monoclinic Y2Ni2CGe2 (C2/m) was studied in DFT-r2SCAN, where its cell volume per atom equals 16 Å3/atom.
orthorhombic Nb-W-Pt-Al compound NbW2Pt2Al4 (C222) (at 4 GPa) was studied in SG4, where its calculated band gap equals 0.0 eV.
As measured, S (Fddd) has a volume of 25.52 Å³/atom (diffraction). monoclinic S (sulfur) (C2/c) was studied in PET-MAD-S 1.6+D3(BJ) (machine-learned potential), where its cell volume per atom equals 25 Å3/atom.
cubic Rb2LiAsF6 (Fm-3m) was studied in DFT-r2SCAN (remark: doubtful), where its CBM effective mass equals 1.44 m₀.
Within DFT-HSE06, monoclinic SrMg2Ti2O7 (strontium magnesium titanium oxide) (Cm) (Cm order with 50% unlike pairs) is found to have a configurational energy (Imm2 ordering taken as zero) of 99.64 meV/atom.
Within DFT-PBEsol, tetragonal GaAlSe2 (gallium aluminum selenide) (I4/mcm) (+1% biaxial strain in the (001) plane) is found to have a cell volume per atom of 23 Å3/atom.
tetragonal Ni-Ir-Pt compound Ni3IrPt4 (I4/mmm) was studied in SevenNet-l3i5 (machine-learned potential), where its wavenumber of the lowest-lying optical phonon at the Brillouin zone centre (negative if imaginary) equals 57.83 cm-1.
Within DFT (LDA), AuC2N3 (Cmcm) is found to have a ΔHf of 0.4 eV atom⁻¹.
rhombohedral InSbSe2 (R-3m) was studied in DFT (LDA), where its ΔHf equals -0.3 eV atom⁻¹.
Within vdW-DF, orthorhombic Sn4Zn4Te3Se5 (Cmm2) (Cmm2 order with 25% unlike pairs) (remark: doubtful: it includes the strain energy of another functional's geometry) is found to have an energy per atom referenced to the Cmm2-ordered phase with 58% unlike pairs of 3.116 meV/atom.
As measured, CuGaS2 (I-42d) has an electron mass of 0.13 m_e (phase-shift-difference). Within r2SCAN+SOC, CuAu-ordered copper gallium sulfide is found to have a CBM effective mass of 0.17 m₀.
Within DFT-PBEsol, ilmenite-type zinc metastannate (R-3) (-3% uniaxial strain along [0001], other dimensions held) is found to have a CBM effective mass of 0.20 m₀.
Within PBEsol+D3(BJ), Li2CdSnS4 (I-42m) is found to have a ΔHf of -1.0 eV atom⁻¹.
Within rev-vdW-DF2, monoclinic C14H10N2 (P21/c) (at 2 GPa) is found to have a calculated lowest direct bandgap of 2.474 eV.
Within DFT-r2SCAN, rhombohedral Ca-Y-Al compound CaY3Al8 (R3m) (-2% biaxial strain in the (0001) plane) is found to have an out-of-plane strain ε⊥ for the (0001) orientation of 1.217 %.
Within HSE03, tetragonal PdPtSi2 (palladium platinum silicide) (P4mm) is found to have a calculated band gap of 0.0 eV.
Within WC, monoclinic InAl2GaAs2P2 (Cm) (remark: doubtful: it includes the strain energy of another functional's geometry) is found to have a ΔHf of -0.4 eV atom⁻¹.
Within DFT-HSE06, monoclinic SrCu2Se2 (strontium copper selenide) (C2/c) is found to have a calculated band gap of 1.6 eV.
tetragonal HfTiO4 (hafnium titanate) (P-421m) was studied in DFT-PBEsol (remark: without LO-TO splitting), where its maximum zone-center phonon frequency (no LO-TO splitting) equals 801 cm-1.
Within DFT-r2SCAN, tetragonal Nb2FeIr2CoAl2 (P-4m2) is found to have a net magnetization of 0.4 Bohr magnetons per atom.
Within DFT-PBEsol, orthorhombic Zr-Nb-Al compound ZrNbAl6 (Amm2) is found to have a cell volume per atom of 16 Å3/atom.
Within OFR2, USn (P4/mmm) (remark: doubtful: it relaxed to a cell whose proportions differ from the given one's by over 8%) is found to have a calculated band gap of 0.0 eV.
Pt2AgAuGa4 (Pm) (+1% biaxial strain in the (010) plane) was studied in DFT-PBEsol, where its cell volume per atom equals 16 Å3/atom.
Ru7RhNi2 (P3m1) was studied in optB88-vdW, where its calculated band gap equals 0.0 eV.
Within DFT-PBEsol, orthorhombic Ta-Nb-Pt compound Ta3Nb3Pt2 (Pmm2) is found to have a calculated band gap of 0.0 eV.
orthorhombic TiCoSi (titanium cobalt silicide) (Pnma) (-0.8% biaxial strain in the (001) plane) was studied in SevenNet-l3i5 (machine-learned potential), where its cell volume per atom equals 13 Å3/atom.
tetragonal Cu-Zn compound Cu4Zn5 (I4/mmm) was studied in DFT-PBEsol, where its calculated band gap equals 0.0 eV.
rhombohedral TiIn2AlO6 (titanium indium aluminum oxide) (R3) (+2% biaxial strain in the (0001) plane, other dimensions held) was studied in DFT-r2SCAN, where its calculated band gap equals 0.0 eV.
rhombohedral ScInSe2 (scandium indium selenide) (R3m) was studied in DFT-HSE06, where its calculated band gap equals 0.5 eV.
zinc metagermanate ilmenite was studied in DFT-HSE06, where its cell volume per atom equals 10 Å3/atom.
In2Al4PSb5 (Cm) was studied in DFT (LDA), where its calculated lowest direct bandgap equals 0.214 eV.
Au5Pt (P-62m) was studied in r2SCAN-L, where its calculated band gap equals 0.0 eV.